Simulation summary

Within OFR2, MnPd (space group Pm-3m) is found to have a ΔHf of -0.4 eV atom⁻¹. thortveitite-type Mn2P2O7 (space group C2/m) was studied in HSEsol, where its ΔHf equals -2.4 eV atom⁻¹. Within vdW-DF-cx, L21 Ni2NbSn is found to have a ΔHf of -0.2 eV atom⁻¹. Within r2SCAN+rVV10, klockmannite copper(II) selenide is found to have a ΔHf of -0.2 eV atom⁻¹. Experimentally, it has a formation enthalpy of -39.6 kJ/mol (at 298 K, by calorimetry). Within BEEF-vdW, Rb4Ge(P2Se6)2 (space group Pca21) is found to have a ΔHf of -0.6 eV atom⁻¹. L12 ScPt3 (space group Pm-3m) was studied in r2SCANh, where its ΔHf equals -1.2 eV atom⁻¹. Measurements on it find a formation enthalpy of -380 kJ/mol. Within B3LYP, BaZnOS (space group Cmcm) is found to have a ΔHf of -2.0 eV atom⁻¹. MnSiO3 (space group P21/c) was studied in revPBE+D3 (remark: D3 may have made this false), where its ΔHf equals -2.2 eV atom⁻¹. Measurements on MnSiO3 (rhodonite, P-1) find a formation enthalpy of -1319 kJ/mol (298.15 K). D022 NbAl3 (space group I4/mmm) was studied in r2SCAN+D3, where its ΔHf equals -0.5 eV atom⁻¹. Within LAK, silver orthoperiodate (space group R-3c) is found to have a ΔHf of -0.4 eV atom⁻¹. chalcopyrite silver aluminum sulfide was studied in optB86b-vdW, where its ΔHf equals -0.8 eV atom⁻¹. SrIn2As2 (space group P63/mmc) was studied in revPBE, where its ΔHf equals -0.6 eV atom⁻¹. A15 Nb3Sn (space group Pm-3n) was studied in BLYP, where its ΔHf equals 0.0 eV atom⁻¹. Measurements on NbSn0.3333 (alloy, Pm-3n) find a formation enthalpy of -0.1678 eV/atom (298 K, Knudsen effusion mass spectrometry at high temperature). Cs5P5Se12 (space group P-4) was studied in HSE06, where its ΔHf equals -0.7 eV atom⁻¹. PbCuAsS3 (space group Pmn21) was studied in rVV10, where its ΔHf equals -0.3 eV atom⁻¹. Within optB88-vdW, spinel-type potassium tetracyanocadmate is found to have a ΔHf of -0.1 eV atom⁻¹.